We ran r2SCAN on Zr5ZnSn3 (No. 193) and found that its volume is 21.3 Å³ per atom. We ran Boltzmann equation in r2SCAN, with Cd's mass set to 24.3 on chalcopyrite CdSiAs2 (temperature: 300, mass of: Cd, mass: 24.3) and found that its mean lattice thermal conductivity at 300 K by the Boltzmann equation in r2SCAN, with one element's mass changed is 16.71 W/(m K), its lattice thermal conductivity in its best direction at 300 K by the Boltzmann equation in r2SCAN, with one element's mass changed is 17.44 W/(m K), its lattice thermal conductivity in its worst direction at 300 K by the Boltzmann equation in r2SCAN, with one element's mass changed is 15.23 W/(m K), its ratio of the best direction's lattice thermal conductivity to the worst's at 300 K by the Boltzmann equation in r2SCAN, with one element's mass changed is 1.15, its mean lattice thermal conductivity with one isotope of each element at 300 K by the Boltzmann equation in r2SCAN, with one element's mass changed is 16.80 W/(m K) and its mean width of the phonons, as a share of their frequency, at 300 K by the Boltzmann equation in r2SCAN, with one element's mass changed is 0.67 %. When L21 HoCu2In is calculated with PBEsol, the formation energy is -0.35 eV per atom. When Ag2CdGeTe4 (I-4) is calculated with G0W0 with spin-orbit coupling, the calculated band gap is 0.59 eV. When Y3SbO7 (No. 63) is calculated with HSE06, the net magnetic moment is 0.00 μB per atom. When Rb2SnAs2 (No. 72) is calculated with r2SCAN, the density is 3.96 g/cm³, the energy above competing phases is -17 meV/atom and the cohesive energy is 2.65 eV/atom. When melilite-type Sr2ZnGe2OS6 is calculated with r2SCAN+rVV10, the formation energy is -1.46 eV per atom. When Li2Cu7Ga3 (I4/mmm) is calculated with r2SCAN, the density is 7.55 g/cm³, the energy above competing phases is 10 meV/atom, the cohesive energy is 3.40 eV/atom and the states at Fermi level is 0.26 per eV per atom. We ran r2SCAN on Nb2SiC (P63/mmc) and found that its formation energy is -0.61 eV per atom. We ran r2SCAN on TaVO4 (No. 109) and found that its magnetisation is 0.35 T and its lead of parallel spins over the best other order is 10 meV per magnetic atom. When AlTaO4 (Pbcn) is calculated with HSE06, the calculated band gap is 4.99 eV. We ran r2SCAN0 on Na3Lu(PO4)2 (No. 12) and found that its calculated band gap is 7.88 eV. When H-LaBO3 (No. 11) is calculated with HSE06, the calculated least direct gap is 6.55 eV. We ran Boltzmann equation in r2SCAN+rVV10, with Zn's mass set to 115 on ordered Mg0.75Zn0.25Se (No. 31) (temperature: 300, mass of: Zn, mass: 115.0) and found that its share of the lattice thermal conductivity that is tunnelling between modes at 300 K by the Boltzmann equation in r2SCAN, with one element's mass changed is 1.44 %, its share of the heat-carrying phonons' scattering that is by four-phonon collisions at 300 K by the Boltzmann equation in r2SCAN, with one element's mass changed is 14.6 %, its free path beyond which half of the heat is carried at 300 K by the Boltzmann equation in r2SCAN, with one element's mass changed is 111.2 nm, its lattice thermal conductivity along a at 300 K by the Boltzmann equation in r2SCAN, with one element's mass changed is 8.06 W/(m K), its lattice thermal conductivity along b at 300 K by the Boltzmann equation in r2SCAN, with one element's mass changed is 7.26 W/(m K) and its lattice thermal conductivity along c at 300 K by the Boltzmann equation in r2SCAN, with one element's mass changed is 8.30 W/(m K). When the (110) surface of In4As3Te (I-42m) is calculated with r2SCAN+rVV10, the surface energy is 0.41 J/m². We ran r2SCAN+rVV10 on Fe5B2 (101) (No. 65) and found that its surface energy is 2.89 J/m². We ran r2SCAN on VAu5 (No. 65) and found that its largest atomic moment is 2.54 μB, its magnetisation is 0.00 T, its size of the spin polarisation at Fermi level is 0.00 % and its lead of parallel spins over the best other order is -42 meV per magnetic atom. We ran derived from displacements and Berry phases for the dielectric response (r2SCAN+U) on orthorhombic Cr2Mo3O12 (No. 60) and found that its lowest polar vibration is 319 cm⁻¹. When Ni7Al (No. 139) is calculated with r2SCAN, the net magnetic moment is 0.47 μB per atom. When Ti2V2Ni (107) (No. 139) (without spin polarization) is calculated with r2SCAN, the work function is 4.26 eV. When Sc4Te3 (No. 65) is calculated with r2SCAN, the density is 5.04 g/cm³, the energy above competing phases is 210 meV/atom, the cohesive energy is 4.22 eV/atom and the states at Fermi level is 0.83 per eV per atom. When Ti2VC3 (No. 164) is calculated with r2SCAN, the formation energy is -0.84 eV per atom. We ran PBEsol on Mg2In2Se5 (P-3m1) (compare: mixture) and found that its volume in PBEsol is 25.57 Å³ per atom and its formation energy in PBEsol is -0.834 eV per atom. We ran r2SCAN+rVV10 on ordered Cd0.75Zn0.25Se (No. 215) (gap: HSE06, wavelength: 193, thickness: 500) and found that its calculated Kane energy of the transition across the least direct gap is 10.61 eV. We ran an index that was given by hand on Hf2CSb (P63/mmc) (gap: HSE06) (remark: with an index that was given by hand) and found that its mask's difference in best focus between two pitches is 9.2 nm, its thickness for an optical density of 3 at 193 nm is 55 nm, its contrast of the mask's dense lines is 93.5 %, its film's refractive index n at 193 nm is 1.40 and its film's extinction coefficient k at 193 nm is 2.00. We ran r2SCAN on Ca3Re4Ge4 (No. 217) and found that its density is 8.29 g/cm³, its energy above competing phases is 299 meV/atom, its cohesive energy is 4.85 eV/atom and its states at Fermi level is 0.42 per eV per atom. When the (001) surface of Ga2Ge4O10(O2) (P-1) is calculated with r2SCAN+rVV10, the ionization potential is 7.39 eV. We ran r2SCAN+D4 on GeSe (Cmcm) (remark: without scattering by electrons) and found that its lattice thermal conductivity along a at 300 K by the Boltzmann equation in r2SCAN is 9.14 W/(m K), its lattice thermal conductivity along b at 300 K by the Boltzmann equation in r2SCAN is 0.79 W/(m K), its lattice thermal conductivity along c at 300 K by the Boltzmann equation in r2SCAN is 6.70 W/(m K), its mean lattice thermal conductivity with one isotope of each element at 300 K by the Boltzmann equation in r2SCAN is 5.74 W/(m K) and its lattice thermal conductivity in its best direction at 300 K by the Boltzmann equation in r2SCAN is 9.14 W/(m K). When GeSe (Pnma) is measured, the thermal conductivity is 1.57 W/(m K) (polycrystal, 94% dense, 300 K, laser flash). We ran DD-r2SCANH with spin-orbit coupling on CsGa3(SeO3)2F6 (No. 186) and found that its excess of the least direct gap over the band gap by DD-r2SCANH is 0.05 eV. We ran r2SCAN+U on CuTaO3 (110) (No. 12) and found that its ionization potential is 5.53 eV. We ran r2SCAN on ZnInAsSe (110) (No. 31) and found that its surface energy is 0.54 J/m². We ran r2SCAN+rVV10 on the (210) surface of MgCd4S5 (I-4) and found that its surface energy is 0.62 J/m².